Computed values

NbMoS$_3$Se, freestanding sheet by WC -> theoretical energy band gap 0.00 eV
cubic perovskite SrNbO$_3$, pressure: 5 GPa by PET-OMat-S (machine-learned potential) -> atomic volume 13.3 Å³/atom [expt.: SrNbO3 (Pnma) at ambient pressure: volume = 13.07 Å³/atom (diffraction)]
stishovite (SiO2) (P42/mnm), at 9 GPa by PW91 -> theoretical smallest valence-to-conduction band gap at the same k-point 5.457 eV [expt.: SiO2 (P42/mnm) at ambient pressure: optical gap = 8.75 eV (single crystal, 290 K, optical absorption threshold)]
YGaAlN3 (P3m1) by LDA (VWN) -> directionally averaged hole effective mass (harmonic mean) 0.561 m_e
MgMnTe$_2$ (No. 156), keeping the MgZnTe$_2$ lattice by PET-OMat-S+D3(BJ) (machine-learned potential) -> lowest Γ-point phonon frequency excluding acoustic modes (imaginary reported as negative) 22.24 cm-1
Cd$_4$HgTe$_5$ (No. 8) by MACE-MPA-0+D3(BJ) (machine-learned potential) -> atomic volume 35.1 Å³/atom
CeZr3 (Pm-3m) by DFT (LDA) -> electronic DOS g(E$_F$) 1.931 states/eV per atom, mean Fermi velocity ⟨v$_F$⟩ 3.043 10⁵ m/s
SnSbF (No. 187), pressure: 4 GPa by LDA (VWN) -> density of states within about 0.2 eV of the Fermi energy 0.451 states/eV per atom, mean Fermi velocity ⟨v$_F$⟩ 7.260 10⁵ m/s
rutile (titania), +1% (001) biaxial strain, out-of-plane dimension fixed by Buckingham (force field) -> strain energy per atom 3.369 meV per atom, direction-averaged in-plane stress σ$_{ip}$ (positive for tension) 5.195 GPa
Zr$_3$CN$_2$ (No. 164) by AM05 -> theoretical energy band gap 0.00 eV
cubic SrHfO3 (Pm-3m), at 5 GPa by RPBE -> theoretical energy band gap 3.78 eV [expt.: SrHfO3 (cubic perovskite, Pm-3m) at ambient pressure: band gap = 6.1 eV]
NbWS$_2$Se$_2$, freestanding sheet, uniaxial ε = +1% along the shortest lattice translation by DFT-PBEsol (remark: doubtful) -> electron work function 5.46 eV
tin(IV) sulfide (SnS$_2$), freestanding sheet, uniaxial ε = +4% along the shortest lattice translation by PBEsol0 -> theoretical energy band gap 2.81 eV
NbTaV$_2$Si$_4$ (No. 47), pressure: 8 GPa by WC -> atomic volume 13.6 Å³/atom
sulphur (S) (No. 154) by PBE+D3(BJ) -> length of lattice vector c 4.426 Å, density ρ 2.274 g/cc, mean nearest-neighbor separation 2.084 Å, shortest S–neighbor distance in the first coordination shell 2.084 Å, longest S bond length in the first coordination shell 2.084 Å [expt.: S (S8 molecular solid, Fddd): density = 2.07 g/cm³ (298 K)]
ScRuNi$_2$O$_6$ (No. 146) by PET-OMat-S (machine-learned potential) (remark: not the ground state) -> atomic volume 10.9 Å³/atom